Simulation summary

## HfO2: the (−111) surface of monoclinic HfO2 with 3 F, 1 O and 2 H added, structure 5a9b9e
Our DFT code (PBEsol) results
net change in energy since the start: -4.12 eV

## Hf center in a FER zeosil containing 2 Ge
r2SCAN-D4 results
binding energy Eb of adsorbed H2O: 92.8 kJ/mol
density ρ: 2.12 g/cc
PLD: 4.4 angstrom

## wurtzite CoO
r2SCAN+U results
V/N: 11.9 Å³/atom
expt.: CoO (Fm-3m): volume = 9.65 Å³/atom (diffraction)

## orthorhombic LaInO3 [Pnma], (121) surface
r2SCAN+rVV10 results
surface formation energy: 1.37 J m-2

## CoPt4CuAl2 [Amm2]
r²SCAN results
density ρ: 14.41 g/cc
energy relative to the most stable decomposition products: 13 meV/atom
cohesion energy: 5.52 eV/atom
density of states at the Fermi energy: 0.31 per eV per atom

## TmCu2In [Fm-3m], (110) surface
learned potential, on a structure that it relaxed and DFT didn't results
H adsorption energy from a machine-learned potential (structure relaxed with the same potential): -0.66 eV
CH3 adsorption energy from relaxation with a machine-learned potential: 0.23 eV
MLP-predicted Ead of H minus that of CH3 on the MLP-relaxed structure: -0.89 eV

## cubic YOF [No. 216]
an estimate of Ce³⁺'s light (PBEsol ΔSCF and a learned potential's force constants) results
estimated Ce³⁺ Stokes shift: 0.04 eV
estimated FWHM of each of the two Ce³⁺ emission bands at 300 K: 85 meV

## Cu3Rh/Rh/Ir(111) (ε = +1%, T = 250 °C)
RPBE results
d-band centre (εd): -1.97 eV
lowest second-layer exchange energy: 0.59 eV
ΔE_ads(CO): -1.84 eV

## Cs3YBi2 [No. 72]
r2SCAN+rVV10 results
total magnetic moment per atom: 0.00 μB per atom

## BP:Be ([Be] = 10^18.5 cm⁻³, growth temperature 1100 °C, anion share 0.3)
VASP (PBEsol) results
log10 of the hole concentration in cm⁻³: 18.28
log₁₀ of the concentration of compensating charges in cm⁻³: 12.01
dopant supersaturation: -0.525 eV

## Al grown at 100 ML/s on Al(100) held at 230 K
PBE hop and exchange barriers with kinetic Monte Carlo results
fraction of atoms that exchange places with seed atoms: 0.0 %

## ordered ReTe0.75Se1.25 [No. 1]
r2SCAN+rVV10 results
V/N: 23.1 Å³/atom

## LiBiCdCl6 [P312]
r2SCAN+rVV10 results
conduction-band effective mass: 0.56 mₑ

## C in Al32Ga12In4N48 at +2% strain
HSE (32% exact exchange) results
mixing energy with respect to the strain-free binaries: 58 meV per cation

## breithauptite (NiSb) [No. 194], (20-21) surface plane, treated as non-magnetic
GGA-PBE results
surface formation energy: 0.74 J m-2

## rutile-type RuO2(110) surface
GGA-PBE results
vacuum work function: 5.39 eV
expt.: RuO2 (P42/mnm): work function = 4.9 eV